First-principles data

## tetragonal HfTa4Ti4W [P4/m, no. 83], no spin
r2SCAN results
calculated band gap: 0.00 eV

## monoclinic germanium(IV) oxide [C2/m, no. 12]
HSE06 results
calculated band gap: 4.12 eV
observed: GeO2 (rutile, P42/mnm): band gap = 4.68 eV (10 K, optical absorption)

## CuAl3SiAs4Te [P1]
DD-RSH-CAM with spin-orbit coupling results
calculated band gap: 1.68 eV

## TlBiTi2O6 [R3m]
DD-r2SCANH with spin-orbit coupling results
calculated band gap: 2.34 eV

## KScS2 [R-3m]
GW (G0W0@r2SCAN) results
calculated band gap: 3.51 eV

## rhombohedral F6RaSn [R-3, no. 148]
DD-r2SCANH with spin-orbit coupling results
calculated band gap: 10.87 eV

## Ca2C [Fm-3m]
HSE06 results
calculated band gap: 0.83 eV

## SnGe4Te5 [R3m]
HSE06 results
calculated band gap: 0.63 eV

## trigonal Be5SSe4 [P3m1, no. 156]
HSE06 results
calculated band gap: 2.99 eV

## rhombohedral thallium indium selenide [R-3m, no. 166]
r2SCAN+rVV10 results
calculated band gap: 0.22 eV
observed: TlInSe2 (I4/mcm): band gap = 1.21 eV (single crystal, indirect)

## monoclinic AuCs2O4P [C2/m, no. 12]
HSE06 results
calculated band gap: 3.08 eV

## orthorhombic AsCuSeTe [Pnma, no. 62]
HSE06 results
calculated band gap: 0.48 eV

## rhombohedral COSiZn [R3m, no. 160]
G0W0 with spin-orbit coupling results
calculated band gap: 3.56 eV

## KNaSrHgSbAs [Pmc21]
HSE06 results
calculated band gap: 0.63 eV

## monoclinic N5Sm4Ta [C2/m, no. 12]
r2SCAN results
remark: 4f levels left out
calculated band gap: 0.00 eV

## Li2MgSi [F-43m]
r2SCAN results
calculated band gap: 0.30 eV